When monoclinic K2PdNi3O6 (C2/m) is calculated with DFT-r2SCAN, the calculated E_CBM − E_VBM over the mesh k-points only (may exceed the true Eg, taken as 0 if below 0.1 eV) is 0.99 eV. We ran DFT-PBE on monoclinic Zn3HgS3Se (Pm) and found that its electron effective mass m* is 0.12 m_0. When Sr3CuFe2O6 (P4/mmm) (+0.8% biaxial strain in the (001) plane) is calculated with DFT-PBEsol, the DOS near EF (about ±0.4 eV) is 0.419 states/eV per atom, the spin polarization P close to the Fermi level is -59.83 %, the maximum local spin moment is 2.614 Bohr magnetons, the E_strained − E_unstrained is 1.476 meV atom⁻¹ and the mean biaxial stress (tension positive) is 1.731 GPa. We ran SevenNet-l3i5+D3(BJ) (machine-learned potential) on MgSiO3 (Ibam) and found that its mean atomic volume is 14 Å3/atom. Measurements on MgSiO3 (Pbca) find a volume of 10.39 Å³/atom (diffraction). When tetragonal WMoO6 (P4cc) (-0.8% biaxial strain in the (001) plane) is calculated with DFT (LDA), the E_strained − E_unstrained is 1.253 meV atom⁻¹ and the mean biaxial stress (tension positive) is -2.076 GPa. When orthorhombic chromium sulfide bromide (Pmmn) (+0.8% uniaxial strain along [001]) is calculated with rSCAN, the maximum local spin moment is 2.876 Bohr magnetons. Measurements on CrSBr (Pmmn) find an ordered moment of 3.09 μB (for Cr, at 1.8 K, by neutron diffraction, on a powder). We ran DFT-PBE on Sc3W3As2 (Amm2) (at 2 GPa) and found that its calculated energy gap is 0.0 eV. We ran B3LYP on rhombohedral Pb3CdTe4 (R-3m) and found that its calculated Eg^dir is 1.548 eV. When orthorhombic NbTi2Si6 (C222) is calculated with DFT-PBE, the mean atomic volume is 14 Å3/atom. When ZrSiC2 (P-4m2) is calculated with DFT-PBE, the mean atomic volume is 13 Å3/atom. We ran DFT-PBEsol on GeSn2N4 (Pm) (remark: doubtful: it includes the strain energy of another functional's geometry) and found that its heat of formation is 0.1 eV per atom. When orthorhombic Nb2AsP (Imm2) (-2.25% biaxial strain in the (001) plane, other dimensions held) is calculated with PET-OMAD-S (machine-learned potential), the E_strained − E_unstrained is 22.82 meV atom⁻¹ and the mean biaxial stress (tension positive) is -10.47 GPa. When Li2PdH4 (I4/mmm) is calculated with MACE-MPA-0+D3(BJ) (machine-learned potential), the mean atomic volume is 9 Å3/atom. We ran rev-vdW-DF2 on tetragonal CsGeClI2 (P4/mmm) and found that its electron effective mass m* is 0.08 m_0. We ran GLLB-SC on a sheet of HfZrS4 (+3% uniaxial strain in its plane, at right angles to a shortest lattice vector, other dimensions held) and found that its directional harmonic mean hole mass ⟨1/mh*⟩⁻¹ is 0.320 m_0. When Hg8S7Se (P3m1) is calculated with MACE-MPA-0 (machine-learned potential), the lowest optical phonon frequency at Γ (imaginary shown as negative) is 13.35 cm^-1.